Computed values

nickel gallium silicide (Ni₄GaSi₇) in P4̄3m, no. 215, (211) slab, no spin; DFT-r2SCAN; specific surface energy 1.6 J/m^2
barium orthoborate (Ba₃(BO₃)₂) in R3̄c, no. 167; DFT-r2SCAN; cell volume per atom 16 Å^3/atom
KGe₂SiP₃ in Pmc2₁, no. 26; derived from HSE06, and from the study of doping limits (r2SCAN, against HSE06's band edges); width of the Fermi-level window between the doping limits 0.63 eV
copper cadmium gallium sulfide (CuCdGaS₃) in Cm, no. 8; DFT-r2SCAN; ε_∞ (r2SCAN) 7.17
diyttrium carbide electride in R3̄m, no. 166; DFT-r2SCAN; largest local moment 0.02 Bohr magnetons; spontaneous magnetization 0.05 T; magnitude of the spin polarisation of the Fermi-level density of states 4 %
ZrAs2 in P4/nmm; DFT-r2SCAN; density ρ 6.92 g/cc; E_compound − E_competing phases 25 meV/atom; cohesive energy 4.74 eV/atom; density of states at the Fermi energy 0.34 per eV per atom
Ti5Fe2Ru8Sn2Si3 in R-3m, (11-26) surface; r2SCAN+rVV10; vacuum work function 4.2 eV
Ni-In-Sn-Bi compound Ni₁₂In₁₀SnBi₃ in R3m, no. 160; DFT-r2SCAN (remark: the magnetic order is undecided); magnetization M 0.0 μ_B/atom
double perovskite Ca₂ScTaO₆; DFT-r2SCAN; density ρ 5.48 g/cc; E_compound − E_competing phases -31 meV/atom; cohesive energy 6.82 eV/atom
chromium(III) tetraphosphate (Cr₂P₄O₁₃) in P2₁/c, no. 14; r2SCAN+U; calculated E_g^dir 3.15 eV
Sn₂TeI₂ in P2₁/m, no. 11; DFT-HSE06; calculated E_g^dir 1.52 eV
IrPO₄ in Cmcm, no. 63; DFT-r2SCAN; magnetization M 0.0 μ_B/atom
RhSbSe in P2₁3, no. 198; r2SCAN+rVV10; heat of formation -0.7 eV/atom
beta-silicon nitride, helium at an interstitial site; DFT-r2SCAN; binding energy of a single interstitial He atom -0.46 eV; change in cell volume induced by one extra helium atom 0.7 Å^3; ΔM_tot of the cell on adding one He atom 0.00 Bohr magnetons
Zr-Nb-In compound ZrNb₇In₂₀ in Cmcm, no. 63; DFT-r2SCAN; shear modulus of elasticity 60 GPa; Young's modulus (Y) 149 GPa
lithium nickel tantalum oxide (Li₃Ni₃TaO₇) in R3, no. 146; r2SCAN+U+rVV10; cell volume per atom 9 Å^3/atom
Zr12Co15Al32 in R-3m; DFT-r2SCAN; largest local moment 1.01 Bohr magnetons; spontaneous magnetization 0.11 T; magnitude of the spin polarisation of the Fermi-level density of states 32 %
CoMnScSbO₆ in R3, no. 146; DFT-r2SCAN; heat of formation -2.1 eV/atom
orthorhombic nickel germanide; DFT-r2SCAN; cell volume per atom 13 Å^3/atom [expt.: volume 13.40 Å³/atom (diffraction)]
Ge5Te2 in P-3m1; r2SCAN+rVV10; shear modulus of elasticity 27 GPa; Young's modulus (Y) 70 GPa
calcium mercury zinc antimonide (Ca₆HgZn₁₄Sb₁₄) in P3̄, no. 147, no spin; HSEsol; calculated VBM–CBM gap 0.0 eV
RbNaLiCuTe₂ in P3m1, no. 156, (101̄3) slab; r2SCAN+rVV10 (remark: from the mean of two faces 0.3 eV apart; about 1.4 eV less on a face of like energy; a learned potential puts a cut that couldn't be used 0.06 J/m² lower); χ (semilocal DFT) 2.07 eV; ionization energy (IE) calculated with a semilocal XC functional 3.57 eV
calcium mercury oxide (CaHg₂O₂) in C2/m, no. 12; DFT-HSE06; calculated VBM–CBM gap 2.3 eV
Al₂SeS in R3m, no. 160; DFT-HSE06; magnetization M 0.0 μ_B/atom